With GGA-PBEsol, we obtain for orthorhombic N5 Nb3 V2 [Amm2, No. 38] a cell parameter a of 2.771 Å, a unit-cell edge length b of 14.27 Å, a cell length c of 4.939 Å, a density of 7.665 g/cm^3, an average distance from each atom to its closest neighbor of 2.130 Å and a minimum nearest-neighbour distance of 2.107 Å.
Calculations on tetragonal Ba1 Ca1 O6 Ti2 [I-42m, No. 121] with LDA yield a cell parameter a of 5.453 Å, a cell length c of 7.830 Å, a density of 5.264 g/cm^3, an average distance from each atom to its closest neighbor of 2.076 Å and an average distance from Ti to its 6 nearest neighbors of 1.954 Å.
Calculations on Pd substituting for Ag (12-fold site) in Ag3Au2InSn2 [Pm] (16.7% Pd) with GGA-PBEsol yield a cell parameter a of 5.629 Å and an average nearest-neighbor distance at the 12-coordinate dopant site of 2.968 Å.
With LDA, we obtain for cubic Li2 Y1 [Fd-3m, No. 227] a cell parameter a of 8.053 Å.
With GGA-PBEsol, we obtain for Pb at the Li position (Pb_Li) in hexagonal C1 Li1 N1 S1 [P63mc, No. 186] (1 in 8) a cell parameter a of 4.262 Å, a cell length c of 11.05 Å, an average nearest-neighbor distance at the doped site of 2.311 Å and a relative change in mean atomic volume of 6.996 %.
Experimentally, Bi1 I1 Se1 (Pnma) has a = 8.697, b = 4.221, c = 10.574 Å (293 K, diffraction, on the paper's own axes) and a density of 7.16 g/cm³ (298 K, X-ray). Calculations on orthorhombic Bi1 I1 Se1 [Pnma, No. 62] with r²SCAN yield a cell parameter a of 8.954 Å, a unit-cell edge length b of 4.258 Å, a cell length c of 11.04 Å, a density of 6.547 g/cm^3, an average distance from each atom to its closest neighbor of 2.889 Å and an average distance from I to its 2 nearest neighbors of 3.232 Å.
With rVV10, we obtain for Nb at the Mo position (Nb_Mo) in trigonal Mo1 Se3 Ta1 Te1 [P3m1, No. 156] (1 in 4) a cell parameter a of 3.510 Å, a cell length c of 13.26 Å, an average nearest-neighbor distance at the 6-coordinate dopant site of 2.708 Å and a relative change in mean atomic volume of 0.930 %.
Calculations on monoclinic Ge2 N8 Si3 Sn1 [C2, No. 5] with r²SCAN yield a cell parameter a of 9.475 Å, a unit-cell edge length b of 6.794 Å and a cell length c of 6.642 Å.
When MgAl2H8 (P-3m1) is measured, a = 5.195, c = 5.854 Å (trigonal) and the density is 1.1 g/cm³. With r²SCAN+D3(BJ), we obtain for MgAl2H8 [P-3m1] a cell parameter a of 5.189 Å, a density of 1.077 g/cm^3, an average distance from each atom to its closest neighbor of 1.629 Å and an average interlayer spacing of 5.711 Å.
Calculations on Cl at the S position (Cl_S) in tetragonal Mg2 O1 S1 [P4/mmm, No. 123] (under +0.5% of biaxial strain in the (001) plane, 1 in 8) with GGA-PBEsol yield a cell parameter a of 3.418 Å, a cell length c of 4.810 Å, an average nearest-neighbor distance at the 6-coordinate dopant site of 2.455 Å and a relative change in mean atomic volume of 1.397 %.
Calculations on a Zn substitutional on B in GaBP2 [R3m] (+1.6% (0001) biaxial strain ({111} of the parent cubic lattice), 14.3% Zn-doped) with GGA-PBE yield a cell parameter a of 3.602 Å, a cell length c of 17.91 Å, an average nearest-neighbor distance at the 4-coordinate dopant site of 2.376 Å and a relative change in mean atomic volume of 1.499 %.
With GGA-PBEsol, we obtain for Mn at the Co position (Mn_Co) in tetragonal Co1 Fe3 [P4/mmm, No. 123] (12.5% Mn) a cell parameter a of 3.957 Å, a cell length c of 2.793 Å, an average nearest-neighbor distance at the 8-coordinate dopant site of 2.413 Å and a relative change in mean atomic volume of -0.384 %.
Experimentally, Te1 Zn1 (F-43m) has a = 6.09 Å (zincblende, 300 K) and a density of 5.636 g/cm³ (cubic, single crystal, 298 K). Calculations on Te1 Zn1 with r²SCAN yield a cell parameter a of 6.112 Å, a density of 5.615 g/cm^3, an average distance from each atom to its closest neighbor of 2.646 Å and a minimum nearest-neighbour distance of 2.646 Å.
With r²SCAN, we obtain for trigonal As1 In3 P2 [P-3m1, No. 164] a cell parameter a of 3.919 Å and a cell length c of 9.693 Å.
Calculations on Hf at the Nb position (Hf_Nb) (site 1 of 2) in orthorhombic N3 Nb2 Ti1 [Cmcm, No. 63] (25% Hf) with r²SCAN yield a cell parameter a of 2.988 Å, a unit-cell edge length b of 15.52 Å, a cell length c of 5.411 Å, an average nearest-neighbor distance at the 6-coordinate dopant site of 2.219 Å and a relative change in mean atomic volume of 1.631 %.
Measurements on NbCrN (P4/nmm) find a = 3.037, c = 7.391 Å (Z-phase). With GGA-PBE, we obtain for NbCrN [P4/nmm] a cell parameter a of 3.023 Å and a cell length c of 7.375 Å.
As measured, ZrAs (Fm-3m) has a = 5.434 Å (B1). With GGA-PBE, we obtain for ZrAs [Fm-3m] a cell parameter a of 5.470 Å.
Calculations on B at the N position (B_N) (next to 2 Ti and 4 Zr) in monoclinic ordered Zr0.5Ti0.5N [P2/m, No. 10] (1 in 16) with GGA-PBEsol yield a cell parameter a of 5.400 Å, a unit-cell edge length b of 3.119 Å, a cell length c of 10.33 Å, an average nearest-neighbor distance at the 6-coordinate dopant site of 2.245 Å and a relative change in mean atomic volume of 1.150 %.
Calculations on cubic Al4 Co1 Ni3 [Im-3m, No. 229] with GGA-PBEsol yield a cell parameter a of 5.710 Å.
Calculations on C at the N position (C_N) (next to 3 Al and 1 In) in trigonal Al2 Ga1 In3 N6 [P3m1, No. 156] (1 in 18) with GGA-PBE yield a cell parameter a of 3.370 Å, a cell length c of 16.51 Å, an average nearest-neighbor distance at the 4-coordinate dopant site of 2.077 Å and a relative change in mean atomic volume of 0.417 %.
Calculations on P at the Se position (P_Se) (site 5 of 5) in trigonal S1 Se5 Sn3 [P3m1, No. 156] (1 in 20) with PBE+D3(BJ) yield a cell parameter a of 3.826 Å, a cell length c of 17.65 Å, an average nearest-neighbor distance at the 3-coordinate dopant site of 2.608 Å and a relative change in mean atomic volume of -1.820 %.
With GGA-PBEsol, we obtain for tetragonal Al1 Cu1 Ti2 [P4/mmm, No. 123] a cell parameter a of 3.812 Å and a cell length c of 4.035 Å.
Calculations on As at the Sn position (As_Sn) (next to 3 Si and 1 Sn) in trigonal ordered Si0.5Sn0.5 [P3m1, No. 156] (1 in 12) with GGA-PBEsol yield a cell parameter a of 4.169 Å, a cell length c of 10.50 Å, an average nearest-neighbor distance at the 4-coordinate dopant site of 2.549 Å and a relative change in mean atomic volume of -1.547 %.
Calculations on Si at the Ga position (Si_Ga) in tetragonal Ga1 H4 Th2 [I4/mcm, No. 140] (1 in 6) with r²SCAN yield a cell parameter a of 7.537 Å, a cell length c of 6.524 Å, an average nearest-neighbor distance at the 18-coordinate dopant site of 3.157 Å and a relative change in mean atomic volume of -0.474 %.